Computed values

With r2SCAN, we obtain for BaPd₂In₅ (space group Immm) a magnetic moment per atom of 0.0 μB/atom.

Calculations on CdAlSbSe (space group Pmn2₁) with r2SCAN yield a magnetic moment per atom of 0.0 μB/atom.

With r2SCAN, we obtain for Ba₆La₂Al₄O₁₅ (space group Cc) a magnetic moment per atom of 0.0 μB/atom.

With LDA, we obtain for GaZr₆N₃ (space group P2₁/m) a magnetic moment per atom of 0.0 μB/atom.

Calculations on Ni₁₂CuGe₃ (space group P4/mmm) with r2SCAN (remark: the magnetic order is undecided) yield a magnetic moment per atom of 0.2 μB/atom.

Calculations on calcium indium sulfide (space group Pnma) with r2SCAN+rVV10 yield a magnetic moment per atom of 0.0 μB/atom.

With r2SCAN, we obtain for Y₅Si₄ (space group Cmce) (remark: the magnetic order is undecided) a magnetic moment per atom of 0.1 μB/atom.

Calculations on AgAlSiSe₄ (space group I4̄) with r2SCAN+rVV10 yield a magnetic moment per atom of 0.0 μB/atom.

With r2SCAN, we obtain for BaZnIn (space group Pnma) a magnetic moment per atom of 0.0 μB/atom.

With r2SCAN, we obtain for RhGe₁₅Te₈Se₈ (space group P1) a magnetic moment per atom of 0.0 μB/atom.

Calculations on Zr₂TlN (space group P6₃/mmc) with r2SCAN yield a magnetic moment per atom of 0.0 μB/atom.

Calculations on Bi₄As₂Se₃ (space group P3̄m1) with r2SCAN+rVV10 yield a magnetic moment per atom of 0.0 μB/atom.

With r2SCAN+rVV10, we obtain for HfBi2 (space group Pnnm) a magnetic moment per atom of 0.0 μB/atom.

Calculations on Pb₃₁CoSe₃₂ (space group P4/mmm) with r2SCAN+rVV10 yield a magnetic moment per atom of 0.0 μB/atom.

Calculations on In31SbO48 (space group R3) with r2SCANh yield a magnetic moment per atom of 0.0 μB/atom.

Calculations on HoMoO₄Cl (space group C2/m) with r2SCAN+rVV10 (remark: 4f moments left out) yield a magnetic moment per atom of 0.0 μB/atom.

Calculations on SrMg₂Cd₉ (space group I4₁/amd) with r2SCAN yield a magnetic moment per atom of 0.0 μB/atom.

With r2SCAN, we obtain for Zr₄PTe₅ (space group C2/m) a magnetic moment per atom of 0.0 μB/atom.

With r2SCAN+rVV10, we obtain for Ag2SiTe3 (space group Cmc21) a magnetic moment per atom of 0.0 μB/atom.

Calculations on HgTi8Sn15O32 (space group Cm) with r2SCANh yield a magnetic moment per atom of 0.0 μB/atom.

With r2SCAN, we obtain for Mg₂HfIr₃ (space group Cmmm) a magnetic moment per atom of 0.0 μB/atom.

With PBEsol, we obtain for Fe₃Sn₂ (space group R3̄m) a magnetic moment per atom of 1.2 μB/atom. As measured, it has a net moment of 1.18 μB/atom (roughly, at 5 K).

Calculations on CaPtAl₆ (space group P4/mmm) with r2SCAN yield a magnetic moment per atom of 0.0 μB/atom.

Calculations on Zr₃TiPb₂N₂ (space group P3m1) with r2SCAN yield a magnetic moment per atom of 0.0 μB/atom.

Calculations on Bi2InO4F (space group P2/m) with r2SCAN yield a magnetic moment per atom of 0.0 μB/atom.

With r2SCAN+rVV10, we obtain for PuTe3 (space group Cmcm) (remark: the magnetic order is undecided) a magnetic moment per atom of 1.2 μB/atom.

With PBEsol, we obtain for Zr₈CO₃ (space group C2/m) a magnetic moment per atom of 0.0 μB/atom.

Calculations on ZnAlAsSe (space group R3m) with r2SCAN yield a magnetic moment per atom of 0.0 μB/atom.

Calculations on Ca₃Pd₆Bi₅ (space group Immm) with r2SCAN yield a magnetic moment per atom of 0.0 μB/atom.

With HSE06, we obtain for Y₃GaO₆ (space group Cmc2₁) a magnetic moment per atom of 0.0 μB/atom.

Calculations on Ag2Ga (space group P-62m) with r2SCAN yield a magnetic moment per atom of 0.0 μB/atom.

Calculations on YHf₃N₄ (space group R3̄m) with r2SCAN yield a magnetic moment per atom of 0.0 μB/atom.